DFT results

ZrTaCN (space group P4/mmm)
functional: r²SCAN
volume: 11.7 Å³ per atom

Si2 Sn1 (space group P6/mmm)
functional: PBEsol
volume: 19.3 Å³ per atom

ordered Ge₀.₅Sn₀.₅O₂ (space group F4̄3m)
functional: rigid-ion Morse (force field)
volume: 24.7 Å³ per atom

Sr (space group Im3̄m)
functional: CHGNet 0.3.0 (machine-learned potential)
volume: 54.0 Å³ per atom
experimental value: Sr (Fm-3m): volume 56.32 Å³/atom (diffraction)

Hf3 N4 Nb1 (space group P2/m)
functional: PBE
volume: 11.5 Å³ per atom

Cu1 O3 Ta1 (space group R3̄c), under an applied pressure of 6 GPa
functional: PBEsol
volume: 10.7 Å³ per atom

Ni1 Pt1 Si2 (space group P4mm), +3% [100] uniaxial strain
functional: r2SCAN+rVV10
volume: 13.1 Å³ per atom

Ba2 Mn1 O6 Se1 (space group R3̄m)
functional: PBE+U
volume: 14.1 Å³ per atom

wurtzite CuCl
functional: MACE-MPA-0+D3(BJ) (machine-learned potential)
volume: 18.8 Å³ per atom
experimental value: volume 21.25 Å³/atom (diffraction)

Gd1 Pt1 Tl1 (space group Pnma)
functional: PBE+U
volume: 23.5 Å³ per atom

ordered Ge₀.₇₅Si₀.₂₅ (space group P3m1)
functional: PET-OMAD-S (machine-learned potential)
volume: 22.0 Å³ per atom

HfPd2 (space group I4/mmm)
functional: PET-OMAD-S (machine-learned potential)
volume: 16.5 Å³ per atom